LuOCl (R-3m)
functional: r2SCAN meta-GGA
ρ: 6.60 g/cc
E_compound − E_competing phases: -97 meV per atom
cohesive energy Ec: 6.17 eV per atom

Li2MoO4 (I-42d)
functional: DFT (PBE)
mean atomic volume: 13.0 Å³/atom
measured: Li2MoO4 (R-3): volume = 13.49 Å³/atom (150 K, diffraction)

SrSnSiO5 (C2/c, monoclinic)
functional: r2SCAN meta-GGA
ρ: 5.05 g/cc
E_compound − E_competing phases: 7 meV per atom
cohesive energy Ec: 5.73 eV per atom

CaGeF6 (Fm-3m, cubic)
functional: r2SCAN0
mean atomic volume: 16.2 Å³/atom

Cs3MgBr4Cl (I4/mcm)
functional: r2SCAN meta-GGA
theoretical bandgap: 4.80 eV

AcNpO4 (P21/c, monoclinic)
functional: r2SCAN meta-GGA
E_form: -3.56 eV per atom

SrCaHf2O6 (R3, rhombohedral)
functional: r2SCAN meta-GGA
E_form: -3.59 eV per atom

Ra2CrWO6 (Cmc21, orthorhombic)
functional: r2SCAN+U+rVV10
ρ: 9.14 g/cc
E_compound − E_competing phases: 4 meV per atom

CuTiCl6 (P-421m)
functional: r2SCAN+U+rVV10
theoretical bandgap: 0.00 eV

MoSCl (F-43m, cubic)
functional: HSE06 hybrid DFT
theoretical bandgap: 1.83 eV

Heusler Fe2TiSb
functional: DFT (PBE)
ρ: 8.40 g/cc
E_compound − E_competing phases: 18 meV per atom
cohesive energy Ec: 4.70 eV per atom
Fermi-level density of states: 0.34 per eV per atom

Ca4SbPO (I4mm, tetragonal)
functional: diffusion Monte Carlo on cohesion (with LDA's fixed nodes, against r2SCAN+rVV10)
cohesive energy correction ΔE_coh from diffusion quantum Monte Carlo: -0.37 eV per atom

K3NaP6 (F222, orthorhombic)
functional: r2SCAN+rVV10
E_form: -0.51 eV per atom

TlCa(NO2)3 (Cm, monoclinic)
functional: HSE06 hybrid DFT
E_form: -0.75 eV per atom

CoTeO4 (Pnc2, orthorhombic)
functional: a test of r2SCAN+rVV10's magnetic order (no splitting calculated)
HSE06 mean altermagnetic band splitting: 0.000 eV

Ca2MnCuSi2 (P4/nmm, tetragonal), pair: Cu Mn
functional: a learned potential, in random cells that it relaxed and DFT didn't
ordering energy from a machine-learned potential: 1 meV per atom

Ag2NiO2 (C2/m, monoclinic)
functional: r2SCAN meta-GGA
remark: the magnetic order is undecided
maximum magnetic moment on an individual atom: 0.89 Bohr magnetons
saturation magnetization: 0.00 T
absolute value of the spin polarization at EF: 0.0 %
energy by which FM order is favored over the best competing order: -1 meV per magnetic atom

NaCu5S3 (P6322)
functional: r2SCAN meta-GGA
ρ: 5.01 g/cc
E_compound − E_competing phases: -15 meV per atom
cohesive energy Ec: 3.71 eV per atom
Fermi-level density of states: 0.06 per eV per atom

La2SiB7 (Cmmm)
functional: r2SCAN meta-GGA
incompressibility: 153 GPa

MgHSCl (P63mc)
functional: r2SCAN+rVV10
mean atomic volume: 18.5 Å³/atom

Zn2In2S5 (R3m)
functional: r2SCAN+rVV10
incompressibility: 62 GPa

CeBeN2 (Cmcm, orthorhombic)
functional: r2SCAN meta-GGA
mean atomic volume: 10.9 Å³/atom

Ti4Fe2Ge3 (Amm2, orthorhombic)
functional: DFT (PBE)
total magnetic moment per atom: 0.00 μ_B/atom

CoFe3O6 (R3, rhombohedral)
functional: r2SCAN+U
maximum magnetic moment on an individual atom: 3.89 Bohr magnetons
saturation magnetization: 0.60 T
energy by which FM order is favored over the best competing order: -167 meV per magnetic atom